Calculated properties

Crystal & Space group & System & Functional & V/N [Å³/atom] & measured \\
\hline
L12 NbCo$_{3}$ & Pm$\bar{3}$m, #221 & - & r²SCAN & 11.7 & - \\
TiGaSb & P4/nmm & - & GGA-PBEsol & 18.7 & - \\
Sr$_{2}$AuAs & R3m, #160 & - & MACE-MPA-0 (machine-learned potential) & 33.1 & - \\
Pt$_{4}$Ag$_{3}$ & I4/mmm, #139 & - & r²SCAN & 16.0 & - \\
SrPd$_{2}$GaP & I4mm, #107 & - & HSE & 18.9 & - \\
Mg$_{2}$Zn$_{3}$Se$_{5}$ & I4/mmm, #139 & - & MACE-MPA-0 (machine-learned potential) & 19.9 & - \\
In2GaAsPSb & Cm & - & HSE & 27.5 & - \\
L10 TaIr & - & - & LAK & 16.3 & TaIr (Pmma): volume = 15.47 Å³/atom (diffraction) \\
pyrite-type SiO2 & Pa-3 & - & rVV10 & 7.6 & SiO2 (P3221): volume = 12.56 Å³/atom (298 K, diffraction) \\
Ti2Al & P63/mmc & - & GGA-PBEsol & 16.1 & - \\
ZnTe & P6$_{4}$22, #181 & +2.4% (11$\bar{2}$0) biaxial strain & HSE & 26.9 & unstrained ZnTe (F-43m): volume = 28.22 Å³/atom (diffraction) \\
InAl$_{3}$P$_{2}$Sb$_{2}$ & R3m, #160 & +1% (0001) biaxial strain & HSE & 26.4 & - \\